| crystal | symmetry | case | functional | remark | result | measured |
|---|---|---|---|---|---|---|
| Cu3 Mg2 Sb1 | P-3m1, no. 164 | - | PET-MAD-S 1.6 (machine-learned potential) | - | atomic volume 16 Å³/atom | - |
| Ge1 Mg1 N4 Y2 | I-42m, no. 121 | - | DFT (r2SCAN) | - | E_f -1.1 eV atom⁻¹ | - |
| Cu2 In1 S1 Sc1 Se3 | P1, no. 1 | same cell size and shape as Cu2InAlSe3S | DFT-PBEsol | - | lowest optical phonon frequency at Γ (imaginary shown as negative) 37.23 cm-1 | - |
| Ba3 O9 Sc4 | R-3, no. 148 | - | hybrid DFT (HSE06) | - | calculated electronic band gap 5.1 eV | - |
| Mg4Al3GaAs4O4 | P1 | - | DFT-PBEsol | - | atomic volume 17 Å³/atom | - |
| Ba1 Bi1 I1 Sr1 | R3m, no. 160 | - | HISS | - | CBM effective mass 0.39 m_0 | - |
| Si2 Ta2 V1 Zr1 | Cm, no. 8 | - | DFT (LDA) | doubtful: it includes the strain energy of another functional's geometry | E_f -0.5 eV atom⁻¹ | - |
| ordered PbSe0.6Te0.4 | Immm, no. 71 | - | DFT (LDA) | doubtful: the gap is so narrow that the bands may be crossed or inverted | calculated electronic band gap 0.1 eV | - |
| Pt2 Rh1 | P-3m1, no. 164 | - | RPA@r2SCAN | - | E_f 0.0 eV atom⁻¹ | - |
| Ag1 Al2 Cu1 | I-4m2, no. 119 | - | BEEF-vdW | - | ρ_0λ within the basal plane 7.594 10⁻¹⁶ Ω m² | - |
| Cd1 Cs2 O4 Zr1 | I-4, no. 82 | - | DFT (r2SCAN) | - | calculated min. direct gap 3.733 eV | - |
| CsCl-type TiRu | - | - | hybrid DFT (HSE06) | doubtful: it includes the strain energy of another functional's geometry | E_f -1.0 eV atom⁻¹ | formation enthalpy -154 kJ/mol (by calorimetry) |
| As1 Ge1 K1 | R3m, no. 160 | - | SG4 | - | bulk modulus B 35 GPa | - |
| LiSr2AgSb2 | P-6m2 | - | MACE-MPA-0 (machine-learned potential) | - | E_f -0.8 eV atom⁻¹ | - |
| Nb1 Ta4 W1 | P4/mmm, no. 123 | - | DFT-PBEsol | without LO-TO splitting | ω_max(Γ) 202 cm-1 | - |
| Mo5WPt2 | C2/m | - | DFT-PBEsol | - | atomic volume 15 Å³/atom | - |